First-principles data

crystal  space group  system  method  remark  energy of formation [eV per atom]  experimental value
SnBi  Cmce  -  r2SCAN  doubtful: it includes the strain energy of another functional's geometry  0.17  -
InGaSb2  P3m1  -  PET-OMAD-S (machine-learned potential)  -  -0.08  -
SnGeS2Se2  Pm  two-dimensional (2D) nanosheet, thickness 1 layer  r²SCAN+D3(BJ)  -  -0.28  -
B32 LiZn  -  -  LDA  doubtful: it includes the strain energy of another functional's geometry  -0.23  -
cubic spinel CdIn2O4  -  -  PBE  -  -1.42  -
rock-salt TiN  Fm-3m  -  PET-MAD-S 1.6 (machine-learned potential)  -  -1.99  formation enthalpy = -338.1 kJ/mol (298 K)
HfTi3O8  C222  -  PBE  -  -3.18  -
Rb2AgInBr3Cl3  Fmm2  -  PET-MAD-S 1.6 (machine-learned potential)  -  -1.54  -
zircon-type ZrSiO4  -  -  LAK  doubtful: it includes the strain energy of another functional's geometry  -3.48  formation enthalpy = -2033.4 kJ/mol (zircon)
Sc2TiSiO7  Cm  -  r2SCAN  -  -3.50  -
Ta2Si3C5  I-4m2  -  MACE-MPA-0 (machine-learned potential)  -  0.03  -
Ta2W2SSe7  Pm  -  r²SCAN+rVV10  doubtful: it includes the strain energy of another functional's geometry  -0.79  -
SnGeBi4Te8  Cm  -  SevenNet-l3i5+D3(BJ) (machine-learned potential)  -  -0.23  -
Ti2Nb2C3N  I4/mmm  -  PET-OMAD-S (machine-learned potential)  -  -1.01  -
GeSb2SeTe3  R3m  -  r²SCAN+rVV10  doubtful: it includes the strain energy of another functional's geometry  -0.14  -
CdAl2SnSb4  Cm  -  PBEsol  -  -0.03  -
BaTe2S  P-421m  -  PBE  -  -0.92  -
CoNiSi4  P4/nmm  -  PET-OMat-S (machine-learned potential)  -  -0.42  -
Ta3W4Mo  Pmm2  -  PBE  doubtful: it includes the strain energy of another functional's geometry  0.08  -
GaAl3O6  R3  -  vdW-DF-cx  -  -2.90  -
Al6As3Sb2P  Cm  -  PBE  doubtful: it includes the strain energy of another functional's geometry  -0.38  -
ZrGe2Si3O12  P1  -  PBEsol  -  -2.50  -
Sr3GaN3  P63/m  -  PET-OMat-S (machine-learned potential)  -  -0.68  -
TiWO4  Pc  -  LDA  doubtful: it includes the strain energy of another functional's geometry  -2.75  -
MgZnSn2O6  R3  -  LDA  doubtful: it includes the strain energy of another functional's geometry  -2.12  -
MgZnO2  R-3m  -  MACE-MPA-0 (machine-learned potential)  -  -2.13  -
RhCo2  P3m1  -  PBE  doubtful: it includes the strain energy of another functional's geometry  0.08  -
wurtzite ZnO  P63mc  -  LDA  -  -1.74  formation enthalpy = -350.46 kJ/mol (single crystal, 298.15 K, calorimetry)
LuYIr6B2C2  P-6m2  -  PBE  -  -0.27  -
MnPd4Zn  P21/m  -  LDA  not the ground state; doubtful: it includes the strain energy of another functional's geometry  -0.22  -
HfZrSn4S8Se4  Cm  -  PET-OMat-S+D3(BJ) (machine-learned potential)  -  -0.83  -
CaBaHf2O6  Amm2  -  SevenNet-0 (machine-learned potential)  -  -3.37  -